In the lab, MnCoNiGe (alloy, Fm-3m) shows a saturation moment per atom of 1.025 μB (5 K, magnetisation isotherm to 50 kOe). Within PBEsol, cubic MnCoNiGe (space group #216) is found to have a net magnetic moment of 1.2 μB/atom.
Within r2SCAN, Cs2Ag2CrO4 (space group C2/m) is found to have a net magnetic moment of 0.2 μB/atom.
Y5Rh11Co4C4 (space group P4/mmm) was studied in PBE, where its net magnetic moment equals 0.0 μB/atom.
In experiments on Fe (Im-3m), the saturation moment per atom is 2.216 μB (extrapolated to 0 K). Within PBEsol, bcc elemental iron (space group #229) is found to have a net magnetic moment of 2.2 μB/atom.
PdNi2 (space group P-3m1) (+1% uniaxial strain along [0001]) was studied in PBEsol (remark: doubtful: the run may have ended in a false, metastable or unconverged electronic or spin state), where its net magnetic moment equals 0.0 μB/atom.
rhombohedral cobalt monoaluminide (CoAl) (space group #166) (-0.5% (0001) biaxial strain) was studied in PBE, where its net magnetic moment equals 0.7 μB/atom.
GdMn2Sb2 (space group P-3m1) was studied in PBE, where its net magnetic moment equals 3.0 μB/atom.
Within PBE, monoclinic Fe5Ni (space group #12) (+2.4% axial strain in the [010] direction) is found to have a net magnetic moment of 2.3 μB/atom.
A two-dimensional (2D) nanosheet of MnGaAlS4 (uniaxial strain of +4.5% in the sheet plane, transverse to the shortest primitive vector) was studied in PBE, where its net magnetic moment equals 0.6 μB/atom.
Within r2SCAN, orthorhombic Pt5Co3Al8 (space group #47) is found to have a net magnetic moment of 0.2 μB/atom.
Within r2SCAN, RuNbO4 (space group Cmmm) (+1.2% biaxial strain in the (001) plane) is found to have a net magnetic moment of 0.2 μB/atom.
Within PBE, orthorhombic MnFe2Co (space group #47) (-2.25% axial strain in the [100] direction) is found to have a net magnetic moment of 2.0 μB/atom.